Computed values

| formula | space group | case | theory | remark | result | observed |
|---|---|---|---|---|---|---|
| Ni6B5 | C2/c, #15 | (11-1) face, without spin polarization | r2SCAN meta-GGA | - | surface energy 2.20 J/m^2 | - |
| Ba6Si2O9S | Fm-3m, #225 | - | r2SCAN meta-GGA | - | D_calc 4.80 g/cm³; energy above the lowest-energy combination of other phases 119 meV per atom; energy of cohesion 5.78 eV atom⁻¹ | - |
| CsCuF4 | Cmc21, #36 | - | r2SCAN+rVV10 | - | net magnetization 0.00 μB per atom | - |
| In2HfBr6 | Fm-3m, #225 | (110) face | r2SCAN meta-GGA | perhaps lowered by a distortion | surface energy 0.05 J/m^2 | - |
| BaLa2ZnSe5 | Pnma, #62 | - | r2SCAN+rVV10 | - | net magnetization 0.00 μB per atom | - |
| MgCd2O3 | Cmc21, #36 | - | r2SCAN meta-GGA | - | atomic volume 14.5 Å^3/atom | - |
| LiMgOF | P4/mmm, #123 | - | HSEsol | - | net magnetization 0.00 μB per atom | - |
| CuGaCOCl4 | P-1 | S on Cl's site | r2SCAN+rVV10, against HSE06's band edges | - | deepest defect energy level (above the VBM or below the CBM, whichever is closer) 2.31 eV; acceptor charge transition level referenced to the VBM 2.31 eV; defect capture barrier E_b (classical) 1.94 eV | - |
| K2BiPaO6 | P23, #195 | neutral vacancy on the O sublattice | r2SCAN meta-GGA | - | net magnetic moment of the vacancy supercell relative to the pristine supercell 0.00 μB | - |
| Ni8GaAl | Amm2, #38 | - | r2SCAN meta-GGA | - | E_form -0.27 eV atom⁻¹ | - |
| CsCl-type ScPt | - | - | r2SCAN meta-GGA | - | atomic volume 17.7 Å^3/atom | volume 17.45 Å³/atom (diffraction) |
| chalcopyrite CdSiAs2 | I-42d | - | r2SCAN meta-GGA | - | E_b (hydrogenic donor) 5.6 meV; effective Bohr radius of a hydrogenic donor 92.3 Å; ε_static (point-charge screening) 13.9 | - |
| ZrAs2O5 | P-1, #2 | - | r2SCAN+rVV10 | - | compression modulus 54 GPa | - |
| SrAl2C2 | Fddd | (011) surface | r2SCAN meta-GGA | - | surface energy 1.36 J/m^2 | - |
| FeSi-type RuSi | P213, #198 | temperature: 300, doping: 20 | r2SCAN with spin-orbit coupling | - | electron conductivity effective mass m*_c (n = 10²⁰ cm⁻³, T = 300 K) 1.60 m₀; doping-optimized n-type power factor at 300 K for a 10 fs scattering time 63.0 μW/(cm K²); best-axis power factor S²σ at optimal electron doping at 300 K for a relaxation time of 10 fs 63.0 μW/(cm K²); inertial (conductivity) effective mass at 300 K with 10²⁰ holes/cm³ 1.99 m₀; power factor S²σ at optimal hole doping at 300 K for a relaxation time of 10 fs 20.0 μW/(cm K²); p-type PF_max (best axis, 300 K, τ = 10 fs) 20.0 μW/(cm K²) | - |
| Lu4Sc4GaAl7O24 | P-1, #2 | - | HSE06 hybrid DFT | - | theoretical band gap E_g 6.78 eV | - |